Calculated properties

Tb$_3$Pt$_4$Si$_4$ in Immm, No. 71
functional: DFT (r2SCAN)
shear modulus: 41 GPa
Young's modulus: 112 GPa

Zr$_5$BN$_4$ in I4/m, No. 87, Ba at infinite dilution
functional: DFT (r2SCAN)
heat of solution of Ba on Zr's site: 5.46 eV
heat of solution of Ba on Zr's site at saturation: 5.46 eV
change of volume by one atom of Ba on Zr's site: 15.5 Å³

W$_{11}$Al$_4$ in P$\bar{1}$, No. 2, ($\bar{1}$11) surface plane
functional: DFT (r2SCAN)
surface energy: 3.05 J/m2

La$_7$Cu$_{16}$ZrO$_{32}$ in P1, No. 1
functional: r2SCANh
calculated band gap: 1.08 eV

Na5P3O10·6H2O in P-1
functional: DFT (r2SCAN)
density: 2.12 g/cm³
energy above competing phases: 11 meV/atom
cohesive energy: 4.21 eV/atom
experimental value: density 2.1 g/cm³ (triclinic, single crystal)

Pt$_2$Cu in Pnma, No. 62
functional: DFT (r2SCAN)
bulk modulus: 234 GPa

NiAs-type ZrTe in P63/mmc
functional: r2SCAN+rVV10
volume: 23.8 Å³/atom
experimental value: volume 22.75 Å³/atom (diffraction)

SrCu$_2$GeSe$_4$ in Ama2, No. 40
functional: r2SCAN+rVV10
energy of formation: -0.81 eV/atom